DFT results

Mg2Zn2SSeTe2 [P4mm]; r2SCAN+rVV10; density of states within about 0.2 eV of the Fermi level 0.099 states/eV per atom
WIrO6 [P4/mmm], +2.4% uniaxial strain along [001], other dimensions held; DFT (PBEsol); density of states within about 0.2 eV of the Fermi level 0.413 states/eV per atom; energy relative to the unstrained cell 13.00 meV/atom; uniaxial stress, positive in tension 12.65 GPa
ordered In₀.₅Ga₀.₅S₀.₅Se₀.₅ [Pm, no. 6], uniaxially strained by +1.5% along [100], zero transverse strain; PBE0@PBE; calculated band gap 1.97 eV
Bi2SeTe2 [R3m]; PET-OMAD-S+D3(BJ) (machine-learned potential); volume 29.7 Å³/atom
Al₂AsNO₈ [P222, no. 16]; PBE+D3(BJ) (remark: doubtful); hole mass (harmonic mean over directions) 5.834 m_e
CuIn2GeO6 [P-6m2]; DFT (PBE); largest spin moment on one atom 0.000 μB
Ti₃LiO₄ [Cmmm, no. 65], under 5 GPa pressure; PBE+U; density of states within about 0.2 eV of the Fermi level 0.359 states/eV per atom
Mn2AsCl [P3m1]; AM05 (remark: not the ground state); density of states within about 0.2 eV of the Fermi level 0.866 states/eV per atom; mean Fermi velocity 1.875 10⁵ m/s; spin polarisation near the Fermi level -67.41 %; largest spin moment on one atom 4.160 μB
TcReB₄ [C2/m, no. 12], biaxially strained by -0.75% in the (001) plane; MACE-MPA-0 (machine-learned potential); volume 9.0 Å³/atom
ordered In₀.₅Ga₀.₅Se₀.₅Te₀.₅ [P6̄m2, no. 187], under 1 GPa pressure; PBE+D3(BJ); volume 28.7 Å³/atom
TaWMo2Te8 [P3m1]; DFT (r2SCAN) (remark: doubtful: it includes the strain energy of another functional's geometry); formation energy -0.28 eV/atom
L12 AlZr₃; DFT (PBEsol) (remark: doubtful); mean Fermi velocity 3.212 10⁵ m/s
lanthanum scandium oxide [Pm3̄m, no. 221], constrained to the LaFeO₃ lattice; DFT (PBEsol); mean distance to the nearest neighbour 2.060 Å; mean distance from the Sc site to its 6 nearest neighbours 1.902 Å
HgMg2SeTe2 [Imm2]; PET-MAD-S 1.6+D3(BJ) (machine-learned potential); formation energy -0.83 eV/atom
ZnMnS2 [R3m]; DFT (PBEsol) (remark: not the ground state); magnetic moment 1.25 μB/atom
Sn₃Se₂Te [P3̄m1, no. 164]; rSCAN (remark: doubtful); elastic constant C44 47.53 GPa; Poisson's ratio (Hill average) 0.240; longitudinal speed of sound in a polycrystal 3.870 km/s; transverse speed of sound in a polycrystal 2.263 km/s; elastic Debye temperature 243.8 K
BaSiN₂ [Cmce, no. 64]; DFT (LDA); calculated band gap 2.76 eV [experiment: optical gap 4.1 eV (roughly, at an unstated temperature)]
NaSb₂ [Fd3̄m, no. 227]; PET-OMAD-S (machine-learned potential); bulk modulus 39 GPa
In₄Cu₃ [I4/mmm, no. 139]; PET-OMat-S (machine-learned potential); lowest optical phonon at the zone centre (negative if imaginary) -25.22 cm⁻¹
ordered CuIn₀.₅Al₀.₅O₂ [C2/m, no. 12], biaxially strained by +0.5% in the (001) plane; SevenNet-0 (machine-learned potential); lowest optical phonon at the zone centre (negative if imaginary) 99.94 cm⁻¹
molybdenum(IV) telluride, two-dimensional crystal; DFT (PBE); density of states within about 0.2 eV of the Fermi level 0.183 states/eV per atom
CuCo₅ [P6̄m2, no. 187], biaxially strained by +1.5% in the (0001) plane; DFT (LDA); density of states within about 0.2 eV of the Fermi level 0.845 states/eV per atom; spin polarisation near the Fermi level -57.97 %; largest spin moment on one atom 1.589 μB
ordered Mg₀.₇₅Zn₀.₂₅O [Pm3̄m, no. 221]; GW (G0W0 from PBE); calculated band gap 4.46 eV
ordered Sc₀.₂₅Ga₀.₂₅Al₀.₅N [P4mm, no. 99], uniaxially strained by -1% along [100]; DFT (PBE); volume 9.6 Å³/atom